DFT results

Calculations on La6MgIn [P4/mmm] with r²SCAN yield a volume of 33 Å^3/atom.

Calculations on MnTi2S4 [C2/m] with r²SCAN yield a volume of 18 Å^3/atom.

Calculations on LaPrGeCl2 [P3m1] with r2SCAN+rVV10 yield a volume of 29 Å^3/atom.

Calculations on Rb2PuI2Br4 [C2/m, #12] with r2SCAN+U yield a volume of 41 Å^3/atom.

With r²SCAN, we obtain for Mg2ZnAl [Pmmm, #47] a volume of 18 Å^3/atom.

With r²SCAN, we obtain for CsBiGeO4 [P21/m] a volume of 20 Å^3/atom.

Calculations on Cs2CaRuH6 [P-3m1, #164] with r²SCAN yield a volume of 21 Å^3/atom.

Calculations on Zn5Bi [P6/mmm, #191] with r²SCAN yield a volume of 18 Å^3/atom.

Calculations on C12H11NO3 [P-1, #2] with r2SCAN+rVV10 yield a volume of 9 Å^3/atom.

Calculations on BaRhIrSb2 [I-4m2] with r2SCAN+rVV10 yield a volume of 24 Å^3/atom.

Calculations on Pr5Si4 [P41212] with r²SCAN yield a volume of 27 Å^3/atom. Experimentally, it has a volume of 25.97 Å³/atom (diffraction).

With r²SCAN, we obtain for HfZr2Zn2 [P4/mbm, #127] a volume of 20 Å^3/atom.

With r2SCAN+rVV10, we obtain for K2Ag2UTe4 [C2/m] a volume of 32 Å^3/atom.

Calculations on Y2Ni3RhP4 [P-4m2, #115] with r²SCAN yield a volume of 15 Å^3/atom.

With r²SCAN, we obtain for Ba2CuUO6 [I4/mmm] a volume of 15 Å^3/atom.

With r2SCAN+U+rVV10, we obtain for LiTlMoBr6 [P-3] a volume of 29 Å^3/atom.

With r²SCAN, we obtain for Y6Ni2Pd [Immm, #71] a volume of 24 Å^3/atom.

Calculations on Hf3ZrP4 [P3m1, #156] with r²SCAN yield a volume of 18 Å^3/atom.

With r²SCAN, we obtain for Ca4GeN4 [P-1, #2] a volume of 15 Å^3/atom.

Calculations on Ta12W [R-3m, #166] with r²SCAN yield a volume of 18 Å^3/atom.

With r²SCAN, we obtain for AgAu14Ga [Amm2] a volume of 17 Å^3/atom.

With r2SCAN+rVV10, we obtain for Fr2Zn3I8 [Cm, #8] a volume of 41 Å^3/atom.

Calculations on Ca3Mg2Zn [Cmcm, #63] with r²SCAN yield a volume of 30 Å^3/atom.

With r²SCAN, we obtain for Sr3Cu4As4 [P-3m1] a volume of 22 Å^3/atom.